TiAsSe (space group Immm) was studied in DFT (r2SCAN), where its mass density equals 6.19 g/cm³, its decomposition energy (negative if stable) equals 21 meV atom⁻¹, its cohesion energy equals 4.34 eV/atom and its N(EF) equals 0.16 per eV per atom. Within r²SCAN+U, CoZrI4Br2 (space group C2/m) is found to have a V/N of 41 Å³ per atom. NbScF6 (space group Fm-3m, no. 225) was studied in hybrid DFT (HSE06), where its calculated direct band gap equals 1.92 eV. CeSrN2 (space group Pmm2, no. 25) (U: 5, valence: 4) was studied in r²SCAN+U, with Ce⁴⁺ and U = 5 eV, where its r2SCAN+U energy of the lowest unoccupied 4f state equals 0.5 eV. Within r²SCAN+rVV10, Ge5F12 (space group P21/c) is found to have a net spin moment of 0.0 μ_B/atom. Within hybrid DFT (HSE06), AgF3 (space group C2/c, no. 15) is found to have a calculated direct band gap of 2.21 eV and a mass density of 4.33 g/cm³. Within r²SCAN+U, Mn2Ca5O7 (space group P-1, no. 2) is found to have a net spin moment of 0.0 μ_B/atom. Sm4Mg13Ni4Cd3 (space group Amm2) (no spin) was studied in DFT (r2SCAN), where its mass density equals 4.80 g/cm³ and its N(EF) equals 0.527 per eV per atom. RbTlCl2 (space group P4/mmm) was studied in HSEsol, where its calculated electronic band gap equals 3.5 eV. Within DFT-PBE, Pb2S4O10 (space group C2, no. 5) is found to have a V/N of 17 Å³ per atom. KSi2N3 (space group C2/c, no. 15) was studied in DFT (r2SCAN), where its net spin moment equals 0.0 μ_B/atom. Ti2ZrS6 (space group P-31m, no. 162) was studied in hybrid DFT (HSE06), where its calculated electronic band gap equals 0.9 eV. When IrBa2O4 (I4/mmm) is measured, the ordered moment is 0.34 μB (for Ir, muon spin rotation). IrBa2O4 (space group I4/mmm, no. 139) was studied in DFT (r2SCAN) (remark: the magnetic order is undecided), where its maximum local moment m_max equals 0.40 μ_B, its saturation magnetization equals 0.09 T, its magnitude of the spin polarization at the Fermi level equals 33 % and its energetic preference for ferromagnetism over the lowest-lying alternative ordering equals 0.0 meV per magnetic atom. Within r²SCAN+U, MnLiCl4 (space group P2_12_12, no. 18) is found to have a calculated electronic band gap of 1.3 eV. IrOsLuB2 (space group C2/c, no. 15) was studied in DFT (r2SCAN), where its net spin moment equals 0.0 μ_B/atom. NaWO3 (space group Pm-3m) was studied in DFT (r2SCAN), where its ΔEf equals -2.3 eV/atom. Within DFT (r2SCAN), Mo3V (space group R-3m, no. 166) (spin-restricted) is found to have a mass density of 9.37 g/cm³, a cohesion energy of 5.49 eV/atom and a N(EF) of 0.531 per eV per atom. Al5Ni2Y (space group Immm, no. 71) was studied in DFT (r2SCAN), where its mass density equals 4.39 g/cm³, its decomposition energy (negative if stable) equals 10 meV atom⁻¹, its cohesion energy equals 4.53 eV/atom and its N(EF) equals 0.28 per eV per atom. W3TaO8 (space group P3m1, no. 156) was studied in DFT (r2SCAN), where its bulk elastic modulus equals 236 GPa. V2ZrLi2O5 (space group C2/c, no. 15) was studied in DFT (r2SCAN), where its ΔEf equals -2.7 eV/atom. Within DFT-PBE, FeCrB2 (space group I4_1md, no. 109) is found to have a net spin moment of 0.5 μ_B/atom. Within DFT-PBE, WOsB4 (space group Pmma) is found to have a calculated electronic band gap of 0.0 eV. Ta4Ba5S15 (space group R-3m, no. 166) was studied in HSEsol, where its calculated electronic band gap equals 0.7 eV. CrBeCl4 (space group I4/mcm, no. 140) (double counting: following, kelvin: 600) was studied in PBEsol+DMFT at 600 K, where its average long-lived magnetic moment of the Cr atoms from DMFT equals 4.0 μ_B.